DFT results

Within DFT (PBEsol), tetragonal KNaCdTe₂ (I4̄m2) is found to have a calculated smallest direct gap of 0.900 eV. Within hybrid DFT (HSE06), GaAl2N3 (I-4m2) (at 6 GPa) is found to have a calculated smallest direct gap of 4.816 eV. Experiment gives GaAl2N3 (alloy, P63mc) a band gap of 4.87 eV (film, optical transmittance and reflectance). tetragonal ordered In₀.₄Al₀.₆Sb (I4̄m2) was studied in revPBE0, where its calculated smallest direct gap equals 1.958 eV. Within hybrid DFT (HSE06), monoclinic Sr₆Bi₃IBr₂ (C2/m) (+4.5% biaxial strain in the (001) plane, other dimensions held) is found to have a calculated smallest direct gap of 1.345 eV, an energy relative to the unstrained cell of 27.36 meV/atom and a mean in-plane stress, positive in tension of 2.258 GPa.